DFT results

As<sub>3</sub>Ba<sub>2</sub>CuMn<sub>2</sub> (space group P6<sub>3</sub>/mmc) | HSE06 hybrid DFT | calculated band gap: 0.53 eV
Sr2ZnO2Br2 (space group I4/mmm) | DD-r²SCANH with spin-orbit coupling | calculated band gap: 4.51 eV
Nb<sub>2</sub>O<sub>8</sub>ZnZr (space group P2) | r²SCAN+rVV10 | calculated band gap: 3.75 eV
Bi<sub>4</sub>C<sub>4</sub>O<sub>16</sub>Si (space group I-42d) | HSE06 hybrid DFT | calculated band gap: 5.49 eV
O<sub>6</sub>Sr<sub>2</sub>TaTc (space group Fm-3m) | DFT (PBEsol) | calculated band gap: 0.00 eV
zinc blende AsGa (space group F-43m) | HSE06 with spin-orbit coupling | calculated band gap: 1.33 eV [experiment: band gap 1.43 eV (bulk)]
CsF<sub>3</sub>Pb (space group Amm2) | HSE06 hybrid DFT | calculated band gap: 4.38 eV
AgCaS<sub>3</sub>Y (space group P-3m1) | HSE06 hybrid DFT | calculated band gap: 0.00 eV
GeI<sub>3</sub>Li (space group Imm2) | r²SCAN+rVV10 | calculated band gap: 1.46 eV
alpha-SSn (space group Pnma) | HSE06 hybrid DFT | calculated band gap: 0.67 eV [experiment: band gap 1.15 eV (orthorhombic layered, 80 K, optical absorption)]
Se<sub>3</sub>SrTl<sub>4</sub> (space group I4/mcm) | HSE06 hybrid DFT | calculated band gap: 0.61 eV
H<sub>3</sub>ILiN (space group Cmc2<sub>1</sub>) | HSE06 hybrid DFT | calculated band gap: 5.15 eV
CaPtSr (space group Pnma) | DFT (PBEsol) | calculated band gap: 0.00 eV
Rb3AgO (space group Pm-3m) | HSE06 hybrid DFT | calculated band gap: 1.00 eV
AsBa<sub>2</sub>F<sub>2</sub>Mn<sub>2</sub>Sb (space group Pmma) | HSE06 hybrid DFT | calculated band gap: 1.73 eV
AlLi3Cl6 (space group R3) | HSE06 hybrid DFT | calculated band gap: 6.56 eV
ScSiTe<sub>3</sub> (space group R-3) | HSE06 hybrid DFT | calculated band gap: 1.32 eV
AsSY (space group Pnma) | r2SCAN meta-GGA | calculated band gap: 0.00 eV
MgO<sub>5</sub>Si<sub>2</sub> (space group Ccc2) | r2SCAN meta-GGA | calculated band gap: 5.64 eV
B<sub>2</sub>Cs<sub>2</sub>HfO<sub>6</sub> (space group R-3m) | r²SCAN+rVV10 | calculated band gap: 4.46 eV
Li<sub>2</sub>NaO<sub>4</sub>V (space group Pmn2<sub>1</sub>) | r²SCAN+rVV10 | calculated band gap: 4.42 eV
calcite CCaO<sub>3</sub> (space group R-3c) | HSE06 hybrid DFT | calculated band gap: 7.13 eV
NaGa2Ge2 (space group I4/mmm) | DFT (PBE) | calculated band gap: 0.00 eV
ordered K<sub>0.6</sub>Na<sub>0.4</sub>I (space group Immm) | HSE06 hybrid DFT | calculated band gap: 4.80 eV